Computed values

compound; symmetry; system; method; remark; result; measured
Ga₂SiTe(110) slab; I4̄2d, No. 122; -; r²SCAN+rVV10; -; surface energy 0.81 J/m2; -
lead praseodymium selenide PbPr₂Se₄; I4̄2d, No. 122; (100) face; DFT (r2SCAN); 4f levels left out; ionization energy 5.07 eV; -
ferroelectric LiTaO3; R3c; -; Boltzmann equation in r²SCAN; -; "share of the lattice thermal conductivity that is tunnelling between modes at 300 K by the Boltzmann equation in r2SCAN 6.26 %; ratio of the best direction's lattice thermal conductivity to the worst's at 300 K by the Boltzmann equation in r2SCAN 1.39; lattice thermal conductivity in its worst direction at 300 K by the Boltzmann equation in r2SCAN 5.95 W/(m K); mean width of the phonons, as a share of their frequency, at 300 K by the Boltzmann equation in r2SCAN 2.59 %; mean lattice thermal conductivity in r2SCAN at 300 K 6.73 W/(m K)"; thermal conductivity 4.2 W/(m K) (single crystal)
bismuth scandate; R3c, No. 161; -; DFT (r2SCAN); -; volume 13.8 Å³/atom; BiScO3 (C2): volume 13.73 Å³/atom (diffraction)
MgTa2S4; P-3m1; -; r²SCAN+rVV10; -; formation energy -1.26 eV/atom; -
scandium platinum silicide ScPt₂Si; Cmcm, No. 63; -; the Boltzmann equation for a metal (r²SCAN, scaled by Ziman's formula, with PBEsol's spin-orbit correction); -; phonon-limited resistivity at 77 K by Ziman's formula in r2SCAN, with any correction for spin-orbit coupling 6.31 μΩ cm; -
Y4PtZn; F-43m; (100) surface; DFT (r2SCAN); -; surface energy 1.18 J/m2; -
MgMn₂(PO₄)₂(11̄0) slab; P1̄, No. 2; -; r²SCAN+U; -; surface energy 0.55 J/m2; -